According to SevenNet-l3i5 (machine-learned potential), iron platinum silicide (FePt3Si4) in R3, No. 146 has a volume per atom of 13.9 Å³/atom.
At the rev-vdW-DF2 level, zirconium molybdenum sulfide (ZrMoS4) in P2/m, No. 10 (under 4 GPa) shows a maximum distance from Mo to its first-shell neighbors of 2.435 Å and a (V − V_0)/V_0 of -7.031 %.
According to MS2, NbTaW2 in P4/mmm has an electronic DOS in a window of about ±0.2 eV centered on the Fermi energy of 0.649 states/eV per atom and a mean Fermi velocity ⟨v_F⟩ of 7.018 10⁵ m/s.
At the SevenNet-l3i5 (machine-learned potential) level, scandium yttrium aluminum oxide (ScY2AlO6) in R3, No. 146 shows a C44 of 69.81 GPa, a ν_H of 0.309, a polycrystalline longitudinal sound velocity of 7.331 km s⁻¹, a speed of sound (shear waves, polycrystal) of 3.854 km s⁻¹ and a Debye temperature derived from elastic moduli of 553.5 K.
Experimentally, LaN (Fm-3m) has a bulk modulus of 135 GPa (rocksalt (B1), powder, 300 K, high-pressure XRD). According to PET-OMat-S (machine-learned potential), rock salt LaN has a bulk modulus B of 118 GPa.
At the MACE-MPA-0 (machine-learned potential) level, aluminum vanadium nitride (Al3V3N8) in P-6, No. 174 shows a bulk modulus B of 135 GPa.
According to DFT-PBEsol, a 2D sheet of HfTiS2Se2 has a VBM depth below vacuum of 5.53 eV.
According to DFT-PBE, Cd8SSeTe6 in Pmm2, No. 25 (-0.5% isotropic strain within the (100) plane) has an E_strain of 0.418 meV/atom and a direction-averaged in-plane stress σ_ip (positive for tension) of -0.329 GPa.
At the DFT-PBEsol level, indium aluminum fluoride (InAl2F9) in P4/mmm, No. 123 (under 1.5 GPa) shows a hole conductivity effective mass (directional harmonic mean) of 2.781 m_0.
At the PET-OMat-S+D3(BJ) (machine-learned potential) level, PbCd3Se4 in Cm (-1.2% biaxial strain in the (100) plane) shows an E_strain of 1.682 meV/atom and a direction-averaged in-plane stress σ_ip (positive for tension) of -0.768 GPa.
At the PET-OMat-S (machine-learned potential) level, Ag2CdPb intermetallic in F-43m, No. 216 shows an enthalpy of formation of 0.11 eV atom⁻¹.
According to PET-OMat-S (machine-learned potential), Mo3Co in P4/mmm has a C44 of 108.3 GPa, a ν_H of 0.357, a polycrystalline longitudinal sound velocity of 5.766 km s⁻¹, a speed of sound (shear waves, polycrystal) of 2.719 km s⁻¹ and a Debye temperature derived from elastic moduli of 372.2 K.